Computed values

Compound & Space group & System & Theory & Remark & Result & measured \\
\hline
ordered Mg$_{0.25}$Cd$_{0.75}$Te & Amm2, no. 38 & - & HSEsol & - & magnetic moment per atom 0.00 μB per atom & - \\
BaSb2O6 & P-31m & - & r2SCAN+rVV10 & - & modulus of elasticity in shear 44 GPa; Young's modulus of elasticity 116 GPa & - \\
Pd$_2$Te & Pnma, no. 62 & point defect F$_\text{i}$ & r2SCAN & - & ΔV on adding one F atom 11.8 Å³; net cell magnetic moment change ΔM for one added F atom 0.00 Bohr magnetons & - \\
Y$_2$GeS & I4$_1$/amd, no. 141 & - & r2SCAN & - & bulk modulus B$_0$ 79 GPa & - \\
CdI2-type NiTe$_2$ & - & - & rev-vdW-DF2 & - & calculated E$_{gap}$ 0.00 eV & band gap = 0 eV (a metal, no gap) \\
HfMn6Ge6 & P6/mmm & - & r2SCAN & - & enthalpy of formation -0.26 eV atom⁻¹ & - \\
orthorhombic perovskite SrZrO$_3$ & Pnma, no. 62 & - & PBEsol ΔSCF, scaled to measurement & - & est. first 4f-to-5d transition energy of Ce(III) in absorption 3.93 eV & - \\
Nb6Cr7 & R-3m & (0001) surface & r2SCAN & - & surface energy γ 2.52 J/m² & - \\
Sc$_3$GaN & Pm-3m, no. 221 & point defect Ne$_\text{i}$ & r2SCAN & - & Ne binding energy (one added atom) -4.05 eV; ΔV on adding one Ne atom 11.3 Å³; net cell magnetic moment change ΔM for one added Ne atom 0.00 Bohr magnetons & - \\
Ra$_2$Pb(AsO$_4$)$_2$ & R-3m, no. 166 & (0001) face & r2SCAN & - & surface energy γ 0.41 J/m² & - \\
CsCl-type YCd & - & (110) face & r2SCAN & - & surface energy γ 1.08 J/m² & - \\
ZrBeB & P-6m2 & - & r2SCAN & - & calculated E$_{gap}$ 0.00 eV & - \\
Mg$_3$NiRh$_2$ & Cmmm, no. 65 & - & r2SCAN & - & ΔE_H* (r2SCAN) -1.00 eV; r2SCAN adsorption energy of H relative to that of CO 1.37 eV & - \\
Sc$_2$MoO$_6$ & P321, no. 150 & - & r2SCAN+rVV10 & - & bulk modulus B$_0$ 170 GPa & - \\
Y3SnTe2 & C2/c & (10-1) surface & r2SCAN & on (10−1), N next to Y, H to Sn and Y & r²SCAN barrier height ΔE‡ for dissociating adsorbed NH$_3$ 1.24 eV; activation barrier E$_a$ for dissociative adsorption of NH$_3$(g) calculated with the r2SCAN functional 0.15 eV; adsorption energy ΔE$_{ads}$ of NH$_3$ dissociated into neighboring fragments, calculated with r2SCAN -0.43 eV; r2SCAN saddle-point energy for NH$_3$ dissociation 0.15 eV & - \\
chalcopyrite BeSiAs$_2$ & I-42d, no. 122 & - & HSE06 with spin-orbit coupling where it matters, at 300 K & - & density of states effective mass of holes calculated with the HSE06 hybrid functional 0.56 m_0 & - \\